DFT results

## B27 TiSi, [100]–[010] shear strain: +3.38%
r²SCAN results
average DOS within approximately ±0.2 eV of the Fermi level: 0.278 states/eV per atom
elastic strain energy: 8.102 meV atom⁻¹
shearing stress (τ): 5.193 GPa

## defect stannite ZnIn₂Se₄
r²SCAN results
εs: 10.3

## YNiAuZn (R3m, #160), under biaxial strain of +1.5% in the (0001) plane
MS-PBEl results
average DOS within approximately ±0.2 eV of the Fermi level: 0.568 states/eV per atom
mean magnitude of the group velocity on the Fermi surface: 5.494 10⁵ m/s
elastic strain energy: 4.668 meV atom⁻¹
average in-plane stress (σxx + σyy)/2 (tensile > 0): 2.629 GPa

## RuCu2 (Immm), on the lattice of AgCu2
WC results
average DOS within approximately ±0.2 eV of the Fermi level: 1.194 states/eV per atom
mean magnitude of the group velocity on the Fermi surface: 2.782 10⁵ m/s
isotropically averaged Drude plasma energy: 5.152 eV
(ρλ)_avg over directions: 7.125 10⁻¹⁶ Ω m²

## Sr₂InNbO₆ (Fm3̄m, #225)
r2SCAN+D3(BJ)-ATM results
lowest q = 0 optical phonon frequency ν_opt (minus sign if imaginary): -170.9 cm-1
average high-frequency dielectric constant: 4.237
orientationally averaged refractive index in the long-wavelength limit: 2.058
birefringence n∥ − n⊥ relative to the optic axis: 0.000

## PbZn₃Se₄ (P4̄3m, #215)
r²SCAN results
theoretical smallest valence-to-conduction band gap at the same k-point: 1.851 eV

## thortveitite-type Lu₂Si₂O₇
DD-r2SCANH results
theoretical band-gap energy: 8.26 eV
measured: optical gap 7.15 eV (10 K, exciton peak in synchrotron VUV luminescence excitation)

## TiCl3 (R-3), at 3 GPa
r²SCAN results
magnetic moment: 0.25 Bohr magnetons per atom

## Ta₂Co₃Ru₃ (Fmmm, #69)
r2SCAN+rVV10 results
remark: doubtful: it includes the strain energy of another functional's geometry
energy of mixing ΔE_mix (reference states: TaCo₃ and TaRu₃, both in space group Pm3̄m): 29.91 meV atom⁻¹

## Be₃MgSeTe₃ (R3m, #160), uniaxially strained by -2.4% along [0001]
PET-OMat-S (machine-learned potential) results
average volume per atom: 23.6 Å³/atom

## Ti4O (Pm-3m)
WC results
average DOS within approximately ±0.2 eV of the Fermi level: 0.800 states/eV per atom

## Ti₅VAl₂C₄ (P3̄m1, #164)
GGA-PBEsol results
lowest q = 0 optical phonon frequency ν_opt (minus sign if imaginary): 77.65 cm-1
phonon resistivity ρph perpendicular to c at T = 300 K: 16.10 μΩ·cm
phonon-limited electrical resistivity ρc at 300 K: 53.71 μΩ·cm
total EPC strength λ: 0.182
mean free path le of conduction electrons at 300 K: 10.80 nm

## NaSnBr3 (Cmc21), +1% biaxial strain in the (010) plane
r2SCAN+rVV10 results
lowest q = 0 optical phonon frequency ν_opt (minus sign if imaginary): 29.27 cm-1

## NbTiSi (I4/mmm, #139), fixed ZrTiSi cell
mBEEF results
average DOS within approximately ±0.2 eV of the Fermi level: 0.677 states/eV per atom

## CuMg₃Zn₂ (Amm2, #38)
HSE results
remark: without LO-TO splitting
maximum zone-center phonon frequency (no LO-TO splitting): 281 cm-1

## ZrSH₂ (R3m, #160)
r²SCAN results
theoretical smallest valence-to-conduction band gap at the same k-point: 0.666 eV

## InTaO4 (Cmmm), +1.5% shear strain between [010] and [100]
r²SCAN results
remark: without LO-TO splitting
maximum zone-center phonon frequency (no LO-TO splitting): 812 cm-1
measured: unstrained InTaO4 (P2/c): highest zone-centre phonon 829 cm⁻¹ (powder, Raman scattering)

## BiAs₂PS₆ (Pm, #6)
PET-MAD-S 1.6+D3(BJ) (machine-learned potential) results
remark: doubtful: the cell and its end members may not have kept one structure
energy of mixing ΔE_mix (reference states: BiAs₃S₆ and BiP₃S₆, both in space group P21/m): 4.968 meV atom⁻¹

## ordered InGa₀.₅Al₀.₅Sb₀.₅As₂.₅ (Cm, #8)
HSE results
directionally averaged hole effective mass (harmonic mean): 0.442 m_e

## Cd₄SnSe₅ (I4/mmm, #139), uniaxially strained by -1% along [110]
GGA-PBEsol results
average DOS within approximately ±0.2 eV of the Fermi level: 0.190 states/eV per atom
elastic strain energy: 0.609 meV atom⁻¹
uniaxial stress (tension positive): -0.897 GPa

## ordered GaP₀.₂Sb₀.₈ (Imm2, #44)
r²SCAN results
directionally averaged hole effective mass (harmonic mean): 0.074 m_e

## Zr₄Bi₃AsSe₄ (Cm, #8)
PET-OMAD-S (machine-learned potential) results
bulk modulus: 73 GPa

## VFeCoGa (F4̄3m, #216), under biaxial strain of +0.8% in the (001) plane
SevenNet-0 (machine-learned potential) results
lowest q = 0 optical phonon frequency ν_opt (minus sign if imaginary): 56.96 cm-1

## InAl₂N₃ (I4̄m2, #119)
r²SCAN results
average volume per atom: 12.0 Å³/atom

## GeC (P-6m2), -1% biaxial strain in the (0001) plane
GLLB-SC results
theoretical smallest valence-to-conduction band gap at the same k-point: 2.032 eV

## Mg₃BN₃ (P4/mmm, #123), optimization started from an orthorhombic Pmmm cell
GGA-PBEsol results
lowest q = 0 optical phonon frequency ν_opt (minus sign if imaginary): 144.7 cm-1
lattice thermal conductivity (κxx + κyy + κzz)/3 at 300 K: 15.84 W/m·K
κ_lat ⊥ c at 300 K: 18.27 W/m·K
directionally averaged lattice thermal conductivity at 300 K without isotope scattering: 16.31 W/m·K

## Na₂TeF₆ (P3̄1m, #162)
TASK results
remark: doubtful
directionally averaged hole effective mass (harmonic mean): 3.378 m_e

## LaPdP (P6̄m2, #187)
r²SCAN results
remark: doubtful
phonon resistivity ρph perpendicular to c at T = 300 K: 64.39 μΩ·cm
phonon-limited electrical resistivity ρc at 300 K: 101.1 μΩ·cm
total EPC strength λ: 0.263
mean free path le of conduction electrons at 300 K: 8.249 nm

## Cr₂InB₂ (Cmmm, #65)
r²SCAN results
average volume per atom: 10.7 Å³/atom

## Mn₂InB₂ (Cmmm, #65)
BEEF-vdW results
theoretical band-gap energy: 0.00 eV

## ordered In₀.₂₅Ga₀.₇₅As₀.₂₅Sb₀.₇₅ (R3m, #160)
GGA-PBEsol results
average DOS within approximately ±0.2 eV of the Fermi level: 0.062 states/eV per atom

## β-BaHfP₂O₈, under biaxial strain of +0.75% in the (0001) plane
r²SCAN results
average high-frequency dielectric constant: 2.851
orientationally averaged refractive index in the long-wavelength limit: 1.688
birefringence n∥ − n⊥ relative to the optic axis: -0.007